{"formula": "2H beta-gallium(II) selenide", "measured": "smallest direct gap 1.97 eV (powder, diffuse reflectance)", "xc": "HSE06+D3(BJ)", "calculated smallest valence-to-conduction band gap at the same k-point [eV]": 1.718}